AuNiSn2 (space group P-3m1) by PBE+rVV10L (remark: doubtful: it includes the strain energy of another functional's geometry) → formation energy from the elements -0.26 eV/atom
Al2Cu (space group #164), biaxial ε_∥ = +1%, (0001) plane by WC (remark: doubtful) → strain energy 1.680 meV per atom
PrCuAl3 (space group #107) by PBEsol → magnetic moment 0.42 Bohr magnetons per atom
InGaZnO4 (space group #160), under uniaxial strain of +1% in the [11-20] direction by PBE+D3(BJ) → effective mass of electrons 0.18 m_0; vs observed: unstrained InGaZnO4 (amorphous): electron mass 0.34 m_e
In3GaAlAs5 (space group Cm) by SevenNet-l3i5 (machine-learned potential) → cell volume per atom 27.2 Å^3/atom
La2FeAlO6 (space group #225), pressure: 6 GPa by SevenNet-l3i5 (machine-learned potential) → cell volume per atom 11.2 Å^3/atom
ε-Cu3Sn (space group Pmmn) by PBEsol → unit cell dimension a 4.268 Å, lattice parameter b 5.443 Å, length of lattice vector c 4.783 Å, calculated density 9.247 g/cm3, average nearest-neighbor distance 2.607 Å, shortest Sn–neighbor distance in the first coordination shell 2.693 Å; vs observed: a = 4.32, b = 5.49, c = 4.74 Å (diffraction, on the paper's own axes), density 8.9 g/cm³ (orthorhombic Cu3Ti type)
MnS (space group #166) by r2SCAN → largest atomic spin magnetic moment 4.272 μ_B; vs observed: MnS (α, Fm-3m): ordered moment 5 μB (for Mn, 4.2 K)
NaLiNb2O4 (space group #164) by PBE → computed minimum direct band gap 1.627 eV
GaAlAsSb (space group #160) by PBE+D3 → formation energy from the elements -0.25 eV/atom
HfFeCo3Ni3 (space group P4mm) by LDA → DOS within ~0.2 eV of E_F 0.933 states/eV per atom, DOS spin polarization near E_F -52.18 %, largest atomic spin magnetic moment 2.712 μ_B
RuCuAl4 (space group P4/mmm) by PBE → unit cell dimension a 4.313 Å, length of lattice vector c 5.432 Å, calculated density 4.480 g/cm3, average nearest-neighbor distance 2.541 Å
MgZn4S3Se2 (space group #160), under uniaxial strain of +2.4% in the [1-100] direction by PBE → cell volume per atom 22.3 Å^3/atom
WMo2 (space group P-3m1), +2.4% uniaxial strain along [0001] by PET-OMAD-S (machine-learned potential) → cell volume per atom 15.6 Å^3/atom
CoAg (space group #187), ferromagnetic by SCAN → computed E_gap 0.00 eV
Ruddlesden–Popper Ba3Zr2O7, sheared by +1.5% between the [110] and [001] axes by PBEsol → strain energy 0.612 meV per atom, shear stress 0.815 GPa
IrPtAgAl (space group #99) by PBE → direction-averaged ρλ 9.105 10⁻¹⁶ Ω m², ab-plane ρ × λ 7.505 10⁻¹⁶ Ω m², (ρλ)_c 15.87 10⁻¹⁶ Ω m², Poisson's ratio from the Hill-averaged bulk and shear moduli 0.348, speed of sound (longitudinal, polycrystalline) 4.098 km s⁻¹, polycrystalline shear wave velocity 1.976 km s⁻¹
Al2TeSe (space group P-6m2), +1.5% shear strain between [11-20] and [0001] by r2SCAN+D4 → directionally averaged hole effective mass (harmonic mean) 0.450 m_0, strain energy 0.134 meV per atom, shear stress 0.102 GPa
beta-NaS, biaxial ε_∥ = -0.5%, (0001) plane by PBEsol (remark: doubtful) → one-third of the trace of the high-frequency dielectric tensor 4.336, directionally averaged long-wavelength refractive index 2.082
HfCl4 (space group P2/c), +1.5% biaxial strain in the (001) plane by PET-OMat-S+D3(BJ) (machine-learned potential) → strain energy 0.710 meV per atom, average in-plane stress (tensile positive) 0.255 GPa
Cs4WTeO6 (space group #143), sheared by +2.25% between the [1-100] and [11-20] axes by LDA → strain energy 0.403 meV per atom, shear stress 0.223 GPa
ScGaAl2N4 (space group #156), biaxial ε_∥ = -1.5%, (0001) plane by PBE → computed E_gap 2.87 eV
Bi2SeTe2, two-dimensional structure by LDA (remark: doubtful) → EA 4.92 eV
InGaNSb (space group #6) by PET-OMAD-S (machine-learned potential) → formation energy from the elements 0.07 eV/atom